{"compound": "VTi3Si4", "space_group": "Pmmm", "method": "PET-OMAD-S (machine-learned potential)", "remark": "without LO-TO splitting", "maximum zone-center phonon frequency (no LO-TO splitting) [cm^-1]": 407}
{"compound": "trigonal SrMg2N2", "space_group": "P-3m1, #164", "system": "biaxially strained by -2.4% in the (0001) plane", "method": "GGA-PBE", "remark": "without LO-TO splitting", "maximum zone-center phonon frequency (no LO-TO splitting) [cm^-1]": 488}
{"compound": "monoclinic Be2CuZnAl2", "space_group": "Pm, #6", "method": "PET-OMat-S (machine-learned potential)", "remark": "without LO-TO splitting", "maximum zone-center phonon frequency (no LO-TO splitting) [cm^-1]": 588}
{"compound": "rhombohedral ordered AlAs0.75Sb0.25", "space_group": "R3m, #160", "system": "at 8 gigapascals", "method": "SevenNet-0 (machine-learned potential)", "remark": "without LO-TO splitting", "maximum zone-center phonon frequency (no LO-TO splitting) [cm^-1]": 390}
{"compound": "orthorhombic TaW", "space_group": "Cmmm, #65", "method": "PET-OMat-S (machine-learned potential)", "remark": "without LO-TO splitting", "maximum zone-center phonon frequency (no LO-TO splitting) [cm^-1]": 186}
{"compound": "trigonal ordered Sn0.5Si0.5O2", "space_group": "P-3m1, #164", "method": "MACE-MPA-0 (machine-learned potential)", "remark": "without LO-TO splitting", "maximum zone-center phonon frequency (no LO-TO splitting) [cm^-1]": 1087}
{"compound": "tetragonal SnSrTi2O6", "space_group": "P4mm, #99", "method": "GGA-PBE", "remark": "without LO-TO splitting", "maximum zone-center phonon frequency (no LO-TO splitting) [cm^-1]": 837}
{"compound": "rutile SnO2", "space_group": "P42/mnm, #136", "system": "uniaxial strain ε = +3% along [001]", "method": "r²SCAN", "remark": "without LO-TO splitting", "maximum zone-center phonon frequency (no LO-TO splitting) [cm^-1]": 758, "expt.": "unstrained SnO2 (rutile, P42/mnm): highest zone-centre phonon 776 cm⁻¹ (B2g Raman)"}
{"compound": "orthorhombic BAl2PAs2", "space_group": "Imm2, #44", "method": "GGA-PBE", "remark": "without LO-TO splitting", "maximum zone-center phonon frequency (no LO-TO splitting) [cm^-1]": 600}
{"compound": "rhombohedral MoSTe", "space_group": "R3m, #160", "method": "PBE+D3(BJ)", "remark": "without LO-TO splitting", "maximum zone-center phonon frequency (no LO-TO splitting) [cm^-1]": 410}
{"compound": "tetragonal SiZrO4", "space_group": "I-4m2, #119", "system": "biaxially strained by -2.4% in the (001) plane", "method": "GGA-PBE", "remark": "without LO-TO splitting", "maximum zone-center phonon frequency (no LO-TO splitting) [cm^-1]": 803, "expt.": "unstrained SiZrO4 (zircon, tetragonal, I41/amd): highest zone-centre phonon 1008 cm⁻¹ (Raman spectroscopy)"}
{"compound": "Ca4HfO6", "space_group": "R-3c", "method": "SevenNet-0 (machine-learned potential)", "remark": "without LO-TO splitting", "maximum zone-center phonon frequency (no LO-TO splitting) [cm^-1]": 663}